Task: estimate the CAM-B3LYP result for MgHg2S3 (space group Cc) (-2.4% uniaxial strain along [010]).
Answer: theoretical band gap 4.18 eV

Task: estimate the hybrid DFT (HSE06) result for MnMoO₄ (manganese molybdate) (space group P4/nbm, No. 125) (remark: not the ground state).
Answer: theoretical band gap 2.29 eV

Q: What does hybrid DFT (HSE06) give for YSc₂InC (space group P4/mmm, No. 123)?
A: The theoretical band gap is 0.00 eV.

Q: What does DFT (r2SCAN) give for BeSn₂ZnTe₄ (space group C2/m, No. 12) (-3% biaxial strain in the (001) plane)?
A: The theoretical band gap is 0.00 eV.

Task: estimate the HSE06+D3 result for C₇H₅AtO₂ (space group P2₁, No. 4).
Answer: theoretical band gap 3.12 eV

Q: What does PBEsol+DMFT give for TiInCl₆ (space group R3̄, No. 148)?
A: The theoretical band gap is 0.00 eV.

Task: estimate the hybrid DFT (HSE06) result for Pb₃MgS₄ (space group P4/mmm, No. 123).
Answer: theoretical band gap 0.82 eV

Task: estimate the PBE0 result for C₄Cl₄S₃ (space group P1̄, No. 2) (+0.75% biaxial strain in the (001) plane).
Answer: theoretical band gap 3.94 eV

Task: estimate the hybrid DFT (HSE06) result for NpSn3 (space group P4/mmm) (+0.5% biaxial strain in the (100) plane).
Answer: theoretical band gap 0.00 eV
In the lab, unstrained NpSn3 (Pm-3m) shows a band gap of 0 eV (a metal, no gap).

Q: What does HISS give for Zn₇CuO₈ (space group P4/mmm, No. 123) (remark: doubtful)?
A: The theoretical band gap is 2.39 eV.

Task: estimate the hybrid DFT (HSE06) result for AgCdHgBSe₄ (space group I4̄, No. 82) (+3% uniaxial strain along [100]).
Answer: theoretical band gap 0.82 eV

Task: estimate the MVS result for TaCuB (space group Cmcm, No. 63) (at 8 GPa).
Answer: theoretical band gap 0.00 eV

Q: What does HISS give for FeSi-type ruthenium monosilicide?
A: The theoretical band gap is 1.00 eV.
In the lab, it shows a band gap of 0.31 eV (activated resistivity).

Q: What does hybrid DFT (HSE06) give for W (tungsten) (space group Im3̄m, No. 229) (-1.5% uniaxial strain along [111])?
A: The theoretical band gap is 0.00 eV.
In experiments on unstrained W (Im-3m), the band gap is 0 eV (a metal, no gap).

Q: What does hybrid DFT (HSE06) give for Si (silicon) (space group R3̄m, No. 166) (remark: doubtful: it relaxed to a cell whose proportions differ from the given one's by over 8%)?
A: The theoretical band gap is 0.00 eV.
As measured, Si (diamond structure, Fd-3m) has a band gap of 1.1 eV (0 K).

Q: What does hybrid DFT (HSE06) give for RuNi₂Pt₂Pd (space group I4mm, No. 107)?
A: The theoretical band gap is 0.00 eV.

Task: estimate the rev-vdW-DF2 result for PtPdGe₂ (space group Pmn2₁, No. 31) (+0.75% biaxial strain in the (001) plane).
Answer: theoretical band gap 0.00 eV

Task: estimate the hybrid DFT (HSE06) result for TaMo2 (space group Fd-3m) (on the lattice of TaV2).
Answer: theoretical band gap 0.00 eV

Task: estimate the hybrid DFT (HSE06) result for NaIrS₂ (space group P3̄m1, No. 164).
Answer: theoretical band gap 2.22 eV

Task: estimate the hybrid DFT (HSE06) result for NaLi₂MoO₄ (space group I4̄, No. 82).
Answer: theoretical band gap 2.28 eV

Task: estimate the PBEsol+SOC result for Co₂NiPd (space group P4/nmm, No. 129).
Answer: theoretical band gap 0.00 eV

Task: estimate the hybrid DFT (HSE06) result for Ru6Sn5P (space group Immm).
Answer: theoretical band gap 0.00 eV

Q: What does hybrid DFT (HSE06) give for CoNi₄Cu₂ (space group C2/m, No. 12) (remark: doubtful: the cell isn't fully relaxed)?
A: The theoretical band gap is 0.00 eV.

Q: What does hybrid DFT (HSE06) give for YRh₂Al₂ (space group I4/mmm, No. 139)?
A: The theoretical band gap is 0.00 eV.